DFT results

1. tetragonal RuW₂Ta₂ (space group I4/mmm): HSE06 density of states N(E) averaged over approximately EF ± 0.2 eV 0.445 states/eV per atom, arithmetic mean of the Voigt and Reuss shear moduli 128.1 GPa, modulus of elasticity (Hill average) 334.5 GPa, stiffness matrix element C11 465.7 GPa, stiffness matrix element C12 221.2 GPa, stiffness matrix element C13 180.1 GPa
2. CuSbAs2 (space group I-42d), -1.5% biaxial strain in the (001) plane: PBEsol mean atomic volume 24 A^3/atom
3. tetragonal SnTiBa₂O₆ (space group P4/mmm), +1.5% uniaxial strain parallel to [001]: r2SCAN E_strained − E_unstrained 2.075 meV atom⁻¹, uniaxial stress (tension positive) 3.546 GPa
4. triclinic C₄H₈N₂O₂Se (space group P-1): rVV10 mean atomic volume 10 A^3/atom
5. tetragonal HBr (space group I4mm): r2SCAN+D3(BJ) (remark: doubtful) mean atomic volume 24 A^3/atom [experiment: HBr (Cmc21): volume 23.36 Å³/atom (diffraction)]
6. B2 MnPd (space group Pm-3m), -2.4% biaxial strain in the (001) plane: OFR2 (remark: not the ground state) net magnetic moment μ 2.2 μB/atom
7. cubic Rh₃W (space group Pm-3m): HSE06 calculated band gap 0.0 eV
8. AuTlBr4 (space group C2/m): rev-vdW-DF2 calculated minimum direct band gap 0.759 eV
9. tetragonal RuIrScB₂ (space group I-4m2): RPA@r2SCAN formation energy -0.6 eV/atom
10. tetragonal Al₅CoFe₄ (space group P4/mmm): MACE-MPA-0 (machine-learned potential) arithmetic mean of the Voigt and Reuss shear moduli 101.5 GPa, modulus of elasticity (Hill average) 249.9 GPa, stiffness matrix element C11 236.7 GPa, stiffness matrix element C12 118.9 GPa, stiffness matrix element C13 112.8 GPa, stiffness matrix element C33 233.7 GPa
11. AgAlGeO4 (space group I-4): r2SCAN (remark: doubtful) hole conductivity effective mass (directional harmonic mean) 4.633 mₑ
12. C8H8N2O2 (space group C2/c), at 1.5 GPa: HSE06+D3(BJ) mean atomic volume 8 A^3/atom [experiment: C8H8N2O2 (C2/c) at ambient pressure: volume 9.38 Å³/atom (133 K, diffraction)]